First-principles data

La5C2I9 (P-1) by r2SCAN+rVV10 -> volume 35.6 Å³/atom
In₃AlP₄ (P-43m, No. 215) by DFT (r2SCAN) -> calculated band gap 1.69 eV [lab value: In3AlP4 (alloy, P63mc): band gap = 2.05 eV (nanostructure, 300 K, cathodoluminescence)]
(0 0 1)-oriented Sr₃Ga₂Si₂ surface (Immm, No. 71) by DFT (r2SCAN) -> work function 1.81 eV
Pt₃Ge (C2/m, No. 12) by DFT (r2SCAN) -> bulk modulus 211 GPa
Ba₃InAs₃ (Pnma, No. 62) by DFT (r2SCAN) -> formation energy -1.23 eV/atom
Cd₃BeTe₄ (P-43m, No. 215) by DD-r2SCANH with spin-orbit coupling -> excess of the least direct gap over the band gap by DD-r2SCANH 0.00 eV
MgHg₄Te₅ (I-4m2, No. 119) by the study of doping limits (r2SCAN+rVV10, against HSE06's band edges) -> n-type doping limit below the conduction-band bottom -0.421 eV, p-type doping limit above the valence-band top -0.12 eV
La2Pd4Al3 (Cmce), (130) surface by DFT-PBEsol -> surface energy 1.28 J/m2
(0 0 1)-oriented Mg₃Au₆Cd surface (P2₁/m, No. 11) by DFT (r2SCAN) -> surface energy 0.91 J/m2
RbEuAsSe₃ (P2₁/c, No. 14) by r2SCAN+rVV10 (remark: the magnetic order is undecided) -> largest atomic moment 6.82 μB, magnetisation 0.46 T, lead of parallel spins over the best other order 0.0 meV per magnetic atom
La₄Bi₂O₉ (P1, No. 1), Zn substituting for Bi by the study of a defect (r2SCAN, against HSE06's band edges, with one trapped carrier's self-interaction removed) -> defect's formation energy in mid-gap, under the growth that favours it 0.64 eV
Na₄CrO₄ (P-1, No. 2) by DFT (r2SCAN) -> density 2.85 g/cm³, energy above competing phases -52 meV/atom, cohesive energy 4.04 eV/atom
Cd₇ZnSn₈As₁₂P₄ (P1, No. 1), NSP calculation by r2SCAN+rVV10 -> volume 26.9 Å³/atom
TlTaWO₆ (Ima2, No. 46) by r2SCAN+rVV10 -> magnetic moment 0.00 μB/atom
Zn2BeO3 (Cmc21) by DD-r2SCANH with spin-orbit coupling -> calculated band gap 5.25 eV
BaIr2Si2 (P21/c), (110) surface by RPBE (remark: on (110), C next to Ba and Ir, H to Ir) -> energy of CH4's fragments side by side in RPBE 0.30 eV
Nb₆NiRh (Pm-3, No. 200) by r2SCAN, with faces that a learned potential relaxed and DFT didn't -> formation energy of a 5 nm particle, from slabs that a learned potential relaxed and DFT didn't 0.169 eV per atom
NdPtAl (Pnma, No. 62) by DFT (r2SCAN) -> volume 20.9 Å³/atom
SrCu₂GeSe₄ (Ama2, No. 40) by an optimally tuned hybrid (PBE-based) -> tuned share of exact exchange at short range 32.5 %, spread of the Wannier function that it's tuned on 2.44 Å²
Sr₄Hf₃O₁₀ (I4/mmm, No. 139) by r2SCAN+rVV10 -> bulk modulus 157 GPa
CsBSe3 (P21/c) by hybrid DFT (HSE06) -> calculated band gap 2.68 eV
Ca₄Mn₂O₇ (Cmce, No. 64), temperature: 1600 by PET-OMat, by classical dynamics -> mean linear thermal expansion from 300 K to 1600 K in dynamics under a universal potential 21.2 10⁻⁶/K
BiSb₂Se₂ (C2/m, No. 12) by r2SCAN+D4 -> calculated band gap 0.18 eV
double perovskite Sr₂CaTeO₆ by hybrid DFT (HSE06) -> volume 13.9 Å³/atom [lab value: volume = 13.91 Å³/atom (diffraction)]
Cs2AgNbS4 (Fddd), (001) surface by DFT (r2SCAN) -> surface energy 0.12 J/m2
Ba₇MnAl₁₆O₃₂ (P1, No. 1) by DFT (r2SCAN) -> density 3.94 g/cm³, energy above competing phases 28 meV/atom, cohesive energy 6.21 eV/atom
LiH₅C₃O₄ (P2₁/c, No. 14) by hybrid DFT (HSE06) -> calculated band gap 6.85 eV
Ba₂Ni₂Si (R-3m, No. 166) by r2SCAN+rVV10 -> shear modulus 15 GPa, Young's modulus 38 GPa
(0 1 0)-oriented Nb₃GaC surface (Cmcm, No. 63) by DFT (r2SCAN) -> surface energy 2.45 J/m2
PdSeS (P2₁2₁2₁, No. 19), neutral vacant Pd site, Pd-rich by r2SCAN+rVV10 -> formation energy 1.39 eV
Zr2VAl3 (R-3m) by DFT (r2SCAN) -> formation energy -0.53 eV/atom
Hf5Ge4 (Pnma), interstitial B by DFT (r2SCAN) -> binding energy of one added B atom -1.03 eV, volume that one added B atom takes up 10.6 Å³, change of the cell's net moment with one B atom added 0.00 μB